{"compound": "tetragonal RhNi4", "space_group": "I4/mmm", "method": "LDA", "volume [Å³ per atom]": 11}
{"compound": "tetragonal GaAl4N2P3", "space_group": "I-4m2", "system": "+0.5% uniaxial strain parallel to [001]", "method": "r2SCAN", "volume [Å³ per atom]": 16}
{"compound": "ilmenite CdTiO3", "space_group": "R-3", "system": "at 4 GPa", "observed": "CdTiO3 (R-3) at ambient pressure: volume = 11.85 Å³/atom (diffraction)", "method": "r2SCAN", "volume [Å³ per atom]": 12}
{"compound": "monoclinic GaBr2", "space_group": "C2/m", "system": "external pressure of 3 GPa", "method": "rev-vdW-DF2", "volume [Å³ per atom]": 28}